First-principles data

Q: What does DD-r²SCANH give for TmGaO₃ in P6₃cm, no. 185 (remark: 4f levels left out)?
A: The lowest direct band-to-band transition energy minus band gap in DD-r2SCANH is 0.07 eV.

Q: What does r²SCAN with spin-orbit coupling give for ZnBe₂Se₃ in Cc, no. 9?
A: The electronic band gap Eg at the r²SCAN+SOC level is 2.99 eV.

Task: estimate the AMSET (on r²SCAN's bands) result for Ge₂WO₅ in P2₁/c, no. 14 (wavelength: 248, thickness: 2000, diameter: 50, bias: 3, gap: HSE06, bands: semilocal).
Answer: electron drift mobility in the photodiode 2.3 cm2/V·s and hole drift mobility in the photodiode 1.6 cm2/V·s

Measurements on SrNb2O6 (P21/c) find a volume of 13.18 Å³/atom (diffraction).
Task: estimate the HSE06 result for SrNb2O6 in P21/c.
Answer: cell volume per atom 13 Å³/atom

Q: What does linear response in PBEsol give for NbSn2 in Fddd?
A: The electron-phonon coupling strength is 0.638.

Q: What does r2SCAN give for AgCd₇ in P6̄m2, no. 187 (spin-orbit: if heavy)?
A: The phonon-limited resistivity at room temperature along the most conductive direction (r2SCAN, with any spin-orbit correction) is 7.34 μΩ·cm, the r2SCAN electrical resistivity anisotropy ratio (max/min, including any SOC correction) is 1.34, the phonon contribution to the resistivity at 77 K from Ziman's formula with the r2SCAN functional and any spin-orbit coupling (SOC) correction is 1.83 μΩ·cm, the temperature coefficient of the phonon-limited resistivity at room temperature (r2SCAN, with any spin-orbit correction) is 0.339 % per K, the Drude relaxation time at room temperature (r2SCAN, with any spin-orbit correction) is 10.5 fs and the plasma frequency (r2SCAN, with any SOC correction) is 7.64 eV.

Task: estimate the HSE06 result for Cd₅SeS₄ in R3m, no. 160.
Answer: magnetic moment per atom 0.0 Bohr magnetons per atom

Task: estimate the r2SCAN result for Fe₂Pt₅ in C2/c, no. 15.
Answer: cell volume per atom 15 Å³/atom

Task: estimate the r2SCAN result for lutetium hafnate (Lu₂Hf₂O₇) in C2/m, no. 12.
Answer: average sound velocity vm 2.03 km/s, fastest elastic wave speed in any crystal direction 6.17 km/s, lowest elastic wave velocity along any direction 0.75 km/s, polycrystalline specific acoustic impedance ρv_L 35.4 MRayl and minimum lattice thermal conductivity at room temperature (Cahill model) 0.69 W m⁻¹ K⁻¹

Q: What does r²SCANh give for Pb4SnTeS4 in R3m?
A: The enthalpy of formation is -0.6 eV/atom.

Task: estimate the r²SCAN+rVV10 result for LuBi₂O₄Br in P4/mmm, no. 123.
Answer: enthalpy of formation -2.2 eV/atom

Task: estimate the r2SCAN result for SrIn2As2 in P2/m.
Answer: magnetic moment per atom 0.0 Bohr magnetons per atom

Q: What does HSE06 give for Ca₃BN₃ in P4/mmm, no. 123?
A: The enthalpy of formation is -1.1 eV/atom.

Task: estimate the PBEsol, for the best-conducting or the mean polarisation result for Ba₆Bi₃O in Cmc2₁, no. 36 (wavelength: 633, thickness: 10) (remark: above a zero of ε1 at 0.63 eV that is too damped to count).
Answer: lowest plasmon energy for the most conductive or the average polarisation 8.70 eV

Task: estimate the r²SCAN+rVV10 result for BiCuP2S6 in R-3.
Answer: incompressibility 29 GPa

Task: estimate the r²SCAN+rVV10 result for Mo₅Cr₁₁ in Pm, no. 6 (NSP calculation).
Answer: ρ_calc 8.59 g/cm^3, E_coh per atom 4.18 eV/atom and electronic DOS g(EF) 0.559 per eV per atom

Q: What does r2SCAN give for high-temperature clinoenstatite (MgSiO3) in C2/c?
A: The κL along the highest-κ direction at room temperature (r2SCAN, BTE) is 12.10 W m⁻¹ K⁻¹.

Task: estimate the isotropic Eliashberg theory in r²SCAN result for Mo2Si in I4/mcm.
Answer: superconducting transition temperature from isotropic Eliashberg theory 5.1 K

Q: What does HSE06, with r²SCAN's spin-orbit correction give for In₇Te₁₀ in R32, no. 155?
A: The calculated bandgap of the photodiode absorber is 1.61 eV.

Q: What does r2SCAN give for chalcopyrite zinc tin diphosphide in I4̄2d, no. 122?
A: The shear modulus μ is 44 GPa and the Young's modulus is 109 GPa.

Task: estimate the r²SCANh result for Ba2Sn3O8 in C2/m (remark: without LO-TO splitting).
Answer: maximum zone-center phonon frequency (no LO-TO splitting) 634 cm⁻¹

Task: estimate the r2SCAN result for La₂Ga₂Sn₃ in C2/m, no. 12.
Answer: cell volume per atom 28 Å³/atom

Task: estimate the r2SCAN result for VNi₂P₃ in Pmc2₁, no. 26.
Answer: hyperbolic window width ΔE 0.00 eV, CIELAB chroma 2, CIELAB lightness 75, color coordinate a* 0.00, CIE 1976 colour parameter b* 2.3 and minimum ħω_p over polarizations 2.58 eV

Q: What does PBEsol, at 300 K with vibrations give for Sc₅Si₂Te₂ in Cmce, no. 64?
A: The finite-temperature volume V at room temperature (DFT-PBEsol, vibrations included) is 20.84 Å³/atom.